Q: What does r2SCAN give for tetragonal Ba2RhPd3Sb4 (space group P-4m2)?
A: The ε2^inter(0.5 eV) is 40, the ε2^inter(0.75 eV) is 36, the ε2^inter(1 eV) is 31, the ε2^inter(1.25 eV) is 21, the ε2^inter(1.5 eV) is 12 and the ε2^inter(2 eV) is 8.8.

Task: estimate the r2SCAN+rVV10 result for triclinic C4H6N4O4 (space group P-1).
Answer: V/N 9.3 A^3/atom
In the lab, it shows a volume of 8.92 Å³/atom (120 K, diffraction).

Task: estimate the r2SCAN+rVV10 result for SiAsSe (space group Pnna).
Answer: stiffness coefficient c44 9.0 GPa, stiffness coefficient c55 12.2 GPa and stiffness coefficient c66 58.1 GPa

Q: What does r2SCAN give for orthorhombic TbPdSn (space group Pnma)?
A: The resistivity–mean free path product along the worst axis is 26.2 ×10⁻¹⁶ Ω m².

Q: What does r2SCAN+rVV10 give for orthorhombic Y5PtBi2 (space group Pnma)?
A: The minimum Y–Pt interatomic distance is 2.82 Å and the minimum Y–Bi interatomic distance is 3.16 Å.

Task: estimate the r2SCAN+rVV10 result for monoclinic Tl2OsCl6 (space group C2/m).
Answer: modulus of the Os atomic spin moment with SO coupling 1.04 Bohr magnetons

Q: What does r2SCAN with spin–orbit coupling give for trigonal CaMg2As2 (space group P-3m1)?
A: The depth of the split-off band below the valence-band maximum is 0.28 eV, the spin splitting ΔEVB is 0.00 meV, the spin-splitting parameter α of the valence band is 0.00 eV Å, the conduction-band spin splitting Δc is 0.00 meV and the CB spin-splitting coefficient α is 0.00 eV Å.

Q: What does r2SCAN give for monoclinic Sr4Rh2Zn3 (space group C2/m)?
A: The stiffness coefficient c44 is 15.2 GPa, the stiffness coefficient c55 is 20.1 GPa, the stiffness coefficient c66 is 21.6 GPa, the stiffness coefficient c15 is -2.1 GPa, the stiffness coefficient c25 is -5.4 GPa and the stiffness coefficient c35 is 6.3 GPa.